{"compound": "Ga2 In1 Sb3", "space_group": "Imm2, no. 44", "method": "DFT-PBE", "heat of formation [eV per atom]": -0.14}
{"compound": "Hf1 O3 Pb1", "space_group": "P4mm, no. 99", "method": "DFT (LDA)", "heat of formation [eV per atom]": -2.95}
{"compound": "Co7 Si8 Zr1", "space_group": "Pmmm, no. 47", "method": "MACE-MPA-0 (machine-learned potential)", "remark": "doubtful: it relaxed to a cell whose proportions differ from the given one's by over 8%", "min. optical phonon freq. at Γ (imag. as negative) [cm^-1]": -175.2}
{"compound": "Al1 La2 O6 Sc1", "space_group": "R-3, no. 148", "system": "-1.6% (0001) biaxial strain", "method": "SCAN", "remark": "doubtful", "harmonic average of the effective mass of holes over crystal directions [mₑ]": 1.767}
{"compound": "As1 Ga1 La1", "space_group": "I-4m2, no. 119", "system": "-1% (100) biaxial strain", "method": "PBE+D3(BJ)", "calculated bandgap [eV]": 0.00}
{"compound": "Co6 Ge6 Hf1", "space_group": "P6/mmm, no. 191", "method": "DFT-PBE", "heat of formation [eV per atom]": -0.30}
{"compound": "ordered Hf0.5Zr0.5Si", "space_group": "Pmc21, no. 26", "system": "-0.8% (010) biaxial strain", "method": "SevenNet-l3i5 (machine-learned potential)", "mean atomic volume [A^3/atom]": 17.3}
{"compound": "rutile MgF2", "space_group": "P42/mnm", "system": "-1.5% biaxial strain in the (001) plane", "method": "DFT-PBE", "calculated direct band gap [eV]": 6.958, "observed": "unstrained MgF2 (P42/mnm): band gap = 12.4 eV (reflectance)"}
{"compound": "ordered Ge0.125Si0.875", "space_group": "P-43m, no. 215", "system": "-1.5% (001) biaxial strain", "method": "DFT-PBEsol", "min. optical phonon freq. at Γ (imag. as negative) [cm^-1]": 104.2}
{"compound": "BaSrZr2O6", "space_group": "Pmm2", "system": "-0.5% uniaxial strain along [010]", "method": "DFT-PBEsol", "conduction-band effective mass [mₑ]": 0.60}
{"compound": "Fe1 Mn1 Ni6", "space_group": "P4/mmm, no. 123", "method": "TPSS", "DOS near E_F (about ±0.2 eV) [states/eV per atom]": 0.661, "spin polarisation of the electronic states near the Fermi level [%]": -39.57, "largest local spin magnetic moment μ_spin [μ_B]": 3.282}
{"compound": "TlLuS2", "space_group": "R-3m", "method": "DFT-PBEsol", "mean atomic volume [A^3/atom]": 24.0}
{"compound": "half-Heusler YPtBi", "system": "-4.5% (111) biaxial strain", "method": "DFT (LDA)", "min. optical phonon freq. at Γ (imag. as negative) [cm^-1]": 124.4}
{"compound": "ordered Sn0.2Si0.8C", "space_group": "R3m, no. 160", "method": "DFT (LDA)", "remark": "without LO-TO splitting", "highest phonon wavenumber at q = 0 (without LO–TO splitting) [cm^-1]": 931}
{"compound": "Ba4 O12 Sb1 Sc1 Ta2", "space_group": "P4/mmm, no. 123", "system": "+1% [110] uniaxial strain", "method": "SevenNet-0 (machine-learned potential)", "strain energy [meV atom⁻¹]": 0.957, "uniaxial stress (tension positive) [GPa]": 2.019}
{"compound": "Pt1 S3 Se1 Sn1", "system": "nanosheet, ε = +6% along the shortest lattice translation, zero transverse strain", "method": "DFT-PBEsol", "remark": "doubtful", "CBM depth below vacuum [eV]": 5.13}
{"compound": "Cs2 F9 Fe3 Rb1", "space_group": "R-3m, no. 166", "method": "PBE+U", "largest local spin magnetic moment μ_spin [μ_B]": 3.770}
{"compound": "ordered W0.75Mo0.25Te2", "space_group": "Imm2, no. 44", "method": "rev-vdW-DF2", "heat of formation [eV per atom]": -0.10}
{"compound": "LuScCl6", "space_group": "R3", "method": "DFT-HSE06", "calculated direct band gap [eV]": 5.693}
{"compound": "anti-ReO3 Cu3N", "method": "DFT-HSE06", "calculated bandgap [eV]": 0.89, "observed": "band gap = 1.75 eV"}
{"compound": "Li4WO4", "space_group": "I4/m", "method": "revTPSS", "remark": "doubtful: it includes the strain energy of another functional's geometry", "heat of formation [eV per atom]": -1.88}
{"compound": "Ag1 Al1 Li4 Pt2", "space_group": "R-3m, no. 166", "method": "DFT-r2SCAN", "remark": "doubtful: it includes the strain energy of another functional's geometry", "heat of formation [eV per atom]": -0.46}
{"compound": "hexagonal close-packed Pd", "method": "DFT-PBEsol", "compression modulus [GPa]": 202, "observed": "Pd (fcc, Fm-3m): bulk modulus = 181 GPa (298 K)"}
{"compound": "Sn3Si7", "space_group": "I-4m2", "method": "SCAN", "DOS near E_F (about ±0.2 eV) [states/eV per atom]": 0.118}
{"compound": "orthorhombic NiGe", "system": "-0.8% [100] uniaxial strain", "method": "PW91", "DOS near E_F (about ±0.2 eV) [states/eV per atom]": 0.277}
{"compound": "SiGe", "space_group": "R-3m", "system": "-2% biaxial strain in the (0001) plane", "method": "Tersoff (force field)", "strain energy [meV atom⁻¹]": 10.97, "mean in-plane stress σ_∥ (positive = tensile) [GPa]": -4.235}
{"compound": "ordered SnS0.5Se0.5", "system": "nanosheet, uniaxially strained in-plane by +0.8%, normal to a shortest lattice vector", "method": "DFT-PBE", "CBM depth below vacuum [eV]": 3.42}
{"compound": "ordered ScGe0.5Sn0.5O3", "space_group": "R3, no. 146", "method": "DFT-r2SCAN", "harmonic average of the effective mass of holes over crystal directions [mₑ]": 2.257}
{"compound": "Co2 Ni2 Ru1 Si10", "space_group": "I4mm, no. 107", "method": "LAK", "calculated bandgap [eV]": 0.00}
{"compound": "Se1 Te1 W1", "system": "nanosheet, -0.5% uniaxial strain along the shortest lattice vector", "method": "DFT-r2SCAN", "CBM depth below vacuum [eV]": 3.58}
{"compound": "zinc-blende AlP", "method": "DFT-r2SCAN", "mean atomic volume [A^3/atom]": 20.6}
{"compound": "C8 Pb1 Si7", "space_group": "Pm, no. 6", "method": "DFT-r2SCAN", "theoretical density [g/cm³]": 4.640, "mean nearest-neighbour (NN) spacing [Å]": 1.896, "lattice parameter a [Å]": 5.473, "b-axis lattice constant [Å]": 3.148, "c-axis length [Å]": 10.38, "angle β between the conventional lattice vectors a and c [degrees]": 90.01}